Simulation summary

r2SCAN run on Ni7Ge [Fm-3m] finished: cell length a = 7.021 Å, ρ = 9.281 g/cm3, average nearest-neighbor distance ⟨d_NN⟩ = 2.482 Å
r2SCAN run on Nb3MoRu2 [P4/mmm], ε_[001] = +1.5%, uniaxial finished: cell length a = 3.174 Å, unit cell dimension c = 9.648 Å, ρ = 9.854 g/cm3, average nearest-neighbor distance ⟨d_NN⟩ = 2.737 Å, d_min(Mo–first shell) = 2.740 Å, maximum distance from Mo to its first-shell neighbors = 2.740 Å
PBEsol run on Cs2NaSmCl6 [Fm-3m], at 2 GPa finished: cell length a = 10.47 Å, ρ = 3.777 g/cm3, average nearest-neighbor distance ⟨d_NN⟩ = 2.830 Å, d_min(Cl–first shell) = 2.611 Å, maximum distance from Cl to its first-shell neighbors = 2.622 Å, ΔV/V_0 = -7.638 %; vs lab value: Cs2NaSmCl6 (Fm-3m) at ambient pressure: a = 10.834 Å (X-ray powder diffraction)
r2SCAN+rVV10 run on Ni10SnSiSe4 [Cmmm], -2.4% uniaxial strain along [001] finished: cell length a = 5.158 Å, unit-cell edge length b = 17.98 Å, unit cell dimension c = 5.000 Å, ρ = 7.517 g/cm3, average nearest-neighbor distance ⟨d_NN⟩ = 2.359 Å, d_min(Ni–first shell) = 2.314 Å
r2SCAN+D3(BJ) run on C8H6BrN3O2 [P-1], -2.4% biaxial strain parallel to (001) finished: cell length a = 4.582 Å, unit-cell edge length b = 9.282 Å, unit cell dimension c = 9.889 Å, ρ = 2.056 g/cm3, average nearest-neighbor distance ⟨d_NN⟩ = 1.216 Å, d_min(Br–first shell) = 1.894 Å
HSE06 run on Ruddlesden-Popper Sr2SnO4 [I4/mmm] finished: cell length a = 4.060 Å, unit cell dimension c = 12.61 Å, ρ = 5.719 g/cm3, average nearest-neighbor distance ⟨d_NN⟩ = 2.144 Å; vs lab value: a = 4.037, c = 12.53 Å (K2MgF4 type)
HSE06 run on B-tantala, ε_[100] = -4.5%, uniaxial finished: cell length a = 12.24 Å, unit-cell edge length b = 4.946 Å, unit cell dimension c = 5.588 Å, ρ = 8.910 g/cm3, average nearest-neighbor distance ⟨d_NN⟩ = 1.876 Å, d_min(Ta–first shell) = 1.822 Å; vs lab value: Ta2O5 (C2/c): a = 12.785, b = 4.854, c = 5.528 Å (X-ray powder diffraction, on the paper's own axes); unstrained Ta2O5 (rhombic): density = 8.2 g/cm³
r2SCAN+rVV10 run on Pb2HgO2Cl2 [C2/m], -1.2% biaxial strain parallel to (010) finished: cell length a = 11.65 Å, unit-cell edge length b = 3.961 Å, ρ = 7.972 g/cm3, average nearest-neighbor distance ⟨d_NN⟩ = 2.418 Å, strain along the (010) plane normal = 1.281 %
r2SCAN run on PtRhNiAl3 [P4mm], ε_[110] = -1.2%, uniaxial finished: cell length a = 2.916 Å, unit cell dimension c = 9.243 Å, ρ = 9.249 g/cm3, average nearest-neighbor distance ⟨d_NN⟩ = 2.534 Å, d_min(Pt–first shell) = 2.641 Å, maximum distance from Pt to its first-shell neighbors = 3.179 Å
r2SCAN run on Zr3Co4Ge4 [Immm] finished: cell length a = 3.827 Å, unit-cell edge length b = 6.584 Å, unit cell dimension c = 12.89 Å, ρ = 8.178 g/cm3, average nearest-neighbor distance ⟨d_NN⟩ = 2.482 Å
PBEsol run on Ta2MnCuPt12 [I4/mmm], -0.5% biaxial strain in the (001) plane finished: cell length a = 5.517 Å, unit cell dimension c = 15.58 Å, ρ = 19.75 g/cm3, average nearest-neighbor distance ⟨d_NN⟩ = 2.741 Å, d_min(Cu–first shell) = 2.759 Å, maximum distance from Cu to its first-shell neighbors = 2.759 Å
r2SCAN run on BaSrAu3 [Amm2], external pressure of 6 GPa finished: cell length a = 4.632 Å, unit-cell edge length b = 3.942 Å, unit cell dimension c = 28.54 Å, ρ = 10.40 g/cm3, average nearest-neighbor distance ⟨d_NN⟩ = 2.942 Å, d_min(Au–first shell) = 2.664 Å